First-principles data

formula	space group	case	method	remark	result	expt.
TmYAg2	No. 225	-1.5% biaxial strain in the (111) plane	MACE-MPA-0 (machine-learned potential)	-	cell volume per atom 23.4 Å^3/atom	-
WC-type MoN	-	-	PW91	-	density of states within about 0.2 eV of the Fermi energy 0.534 states/eV per atom; average electron speed at the Fermi level 6.369 10⁵ m/s	-
WSeTe	-	two-dimensional (2D) nanosheet	LDA	-	electron band mass 0.37 m₀	-
ScTlS2	P63/mmc	+2% biaxial strain in the (10-10) plane, other dimensions held	LDA	-	strain energy per atom 8.033 meV/atom; half-trace of the in-plane stress tensor (compression negative) 2.851 GPa	-
Sc2InGaSe6	R3	-	MS2	-	directional harmonic mean hole mass ⟨1/m_h*⟩⁻¹ 1.354 m₀	-
wurtzite ZnSe	No. 186	-	r²SCAN	-	cell volume per atom 22.6 Å^3/atom	volume = 22.39 Å³/atom (diffraction)
Ni	-	-	LDA	-	magnetic moment per atom 0.62 μB/atom	saturation moment per atom = 0.6 μB (fcc)
HfZrTi2O8	P-4m2	-2.4% biaxial strain in the (110) plane	PBEsol	-	cell volume per atom 12.4 Å^3/atom	-
HfGeO4	Pmmn	on the lattice of HfZrO4	B3LYP	-	calculated smallest valence-to-conduction band gap at the same k-point 1.966 eV	-
ZnO	-	on the lattice of MgO	GW (G0W0 from PBE)	-	calculated smallest valence-to-conduction band gap at the same k-point 2.107 eV	unstrained ZnO (P63mc): band gap = 3.2 eV (bulk)
Ga3As2Sb	No. 44	on the lattice of In3As2Sb	PBE	-	bulk modulus B_0 16 GPa	-
CdSnS2	No. 187	-	B3LYP	-	calculated smallest valence-to-conduction band gap at the same k-point 1.539 eV	-
HgGaSeTe	No. 5	-	PBE	-	calculated smallest valence-to-conduction band gap at the same k-point 1.108 eV	-
PbZnSeTe	No. 156	-	WC	-	elastic stiffness coefficient c44 -17.51 GPa	-
ZrGeTe4	Cmc21	-1.2% uniaxial strain along [001]	r²SCAN+D3(BJ)	-	longest center-to-vertex distance in the Ge coordination polyhedron 2.844 Å; mean strain normal to the load axis 0.338 %	-
Ni4FeRu3	No. 166	at 5 GPa	CHGNet 0.3.0 (machine-learned potential)	-	cell volume per atom 11.9 Å^3/atom	-
wurtzite BeO	No. 186	+3.6% biaxial strain in the (0001) plane	SevenNet-l3i5+D3(BJ) (machine-learned potential)	-	cell volume per atom 7.2 Å^3/atom	unstrained BeO (P63mc): volume = 6.90 Å³/atom (diffraction)
FeNi3S8	No. 148	-	PET-OMat-S (machine-learned potential)	-	Hill-averaged shear modulus G_H 65.28 GPa; Young's modulus (Voigt–Reuss–Hill average) 163.6 GPa; elastic stiffness coefficient c11 199.3 GPa; elastic stiffness coefficient c12 68.85 GPa; elastic stiffness coefficient c13 64.01 GPa; elastic stiffness coefficient c33 202.2 GPa	-
Sb3As5O12	P1	-	HSE06@PBE	-	calculated VBM–CBM gap 4.34 eV	-
cinnabar HgTe	No. 152	-	GW (G0W0 from PBEsol)	-	calculated smallest valence-to-conduction band gap at the same k-point 0.793 eV	HgTe (F-43m): band gap = 0 eV (a semimetal, at an unstated temperature)
Pb4SSe2Te	No. 160	-0.5% biaxial strain in the (0001) plane	PBE	-	unit cell dimension a 4.397 Å; unit-cell parameter c 43.54 Å; crystal density 7.834 g/cc; ⟨d_NN⟩ 3.090 Å; smallest first-neighbour distance of selenium 3.095 Å; longest center-to-vertex distance in the Se coordination polyhedron 3.116 Å	-
In3BP4	No. 215	at 1.5 GPa	GFN1-xTB (tight binding)	-	cell volume per atom 22.0 Å^3/atom	-
LiSrTiH6	No. 216	-	LDA	doubtful: it includes the strain energy of another functional's geometry	E_form -0.35 eV per atom	-
defect chalcopyrite CdGa2Se4	I-4	+1.5% biaxial strain in the (110) plane	PET-OMat-S (machine-learned potential)	-	cell volume per atom 27.7 Å^3/atom	unstrained CdGa2Se4 (I-4): volume = 25.28 Å³/atom (diffraction)
Hf2ZrVO8	No. 65	-	MACE-MPA-0 (machine-learned potential)	-	cell volume per atom 12.3 Å^3/atom	-
Hg2BiBr	No. 166	at 2 GPa	PBE	-	density of states within about 0.2 eV of the Fermi energy 0.465 states/eV per atom; average electron speed at the Fermi level 6.103 10⁵ m/s	-
zinc-blende InSb	F-43m	-1.2% uniaxial strain along [111]	PBE	-	calculated VBM–CBM gap 0.00 eV	unstrained InSb (zincblende, F-43m): band gap = 0.18 eV (298 K)
InGaAlP3	No. 156	on the lattice of InGaAlAs3	PBEsol	-	⟨d_NN⟩ 2.474 Å; ⟨d_NN⟩ (P site, 4-fold coordination) 2.518 Å	-
VReS2Te2	P-6m2	-	r²SCAN+rVV10	-	density of states within about 0.2 eV of the Fermi energy 0.338 states/eV per atom; spin polarization near the Fermi level -16.78 %; largest on-site spin moment 1.042 μ_B	-
AuAg2Sn	No. 40	-	PBEsol	-	E_form -0.07 eV per atom	-
GeSe	-	sheet	HSE06	-	electron affinity χ 3.17 eV	-
Mg4TeSe3	R3m	-	RPBE	-	lowest zone-center optical phonon frequency (negative if imaginary) 34.11 1/cm	-